Simulation summary

PBEsol run on MgZnO2 (space group P3m1, #156), +1.5% isotropic strain within the (0001) plane finished: volume = 11.9 Å³ per atom
PET-OMAD-S (machine-learned potential) run on potassium metal (K) (space group Im-3m, #229) finished: volume = 70.6 Å³ per atom; vs observed: volume = 71.77 Å³/atom (66 K, diffraction)
PBEsol run on Cs2SnI6 (space group Fm-3m) finished: volume = 42.9 Å³ per atom; vs observed: volume = 43.67 Å³/atom (293 K, diffraction)
PBE run on NaCl-type strontium sulphide, pressure: 4 GPa finished: volume = 25.9 Å³ per atom; vs observed: SrS (Fm-3m) at ambient pressure: volume = 27.26 Å³/atom (diffraction)
PBEsol run on InAl2BN4 (space group P-42m, #111), -1% uniaxial strain parallel to [001] finished: volume = 10.2 Å³ per atom
SCAN run on delta′-NbN (space group P63/mmc) finished: volume = 10.9 Å³ per atom; vs observed: volume = 10.55 Å³/atom (diffraction)
PBEsol run on alpha-Zr2N2S, +2% isotropic strain within the (0001) plane finished: volume = 14.6 Å³ per atom; vs observed: unstrained Zr2N2S (P-3m1): volume = 14.43 Å³/atom (diffraction)
PET-MAD-S 1.6 (machine-learned potential) run on NaTlO2 (space group R-3m, #166), -1% isotropic strain within the (0001) plane finished: volume = 13.2 Å³ per atom
PET-MAD-S 1.6 (machine-learned potential) run on Hf2NbN3 (space group P-3m1) finished: volume = 11.4 Å³ per atom
PBE run on gallium(III) antimonide (GaSb) finished: volume = 30.0 Å³ per atom
rSCAN run on elemental silicon (Si) finished: volume = 20.1 Å³ per atom; vs observed: volume = 20.02 Å³/atom (298 K, diffraction)
r2SCAN run on Mg2Ni3B (space group R-3m, #166) finished: volume = 11.5 Å³ per atom
LDA run on delafossite copper(I) gallium oxide (space group R-3m, #166), pressure: 20 GPa finished: volume = 9.9 Å³ per atom; vs observed: CuGaO2 (R-3m) at ambient pressure: volume = 11.32 Å³/atom (diffraction)
PBE run on Pt2Ga3 (space group P-3m1) finished: volume = 17.0 Å³ per atom; vs observed: volume = 15.95 Å³/atom (diffraction)
r2SCAN run on γ-TiCu (space group P4/nmm) finished: volume = 14.1 Å³ per atom; vs observed: volume = 14.22 Å³/atom (diffraction)
PET-OMat-S (machine-learned potential) run on 2H-zinc(II) sulfide, +1.5% isotropic strain within the (0001) plane finished: volume = 20.7 Å³ per atom; vs observed: unstrained ZnS (P63mc): volume = 19.81 Å³/atom (diffraction)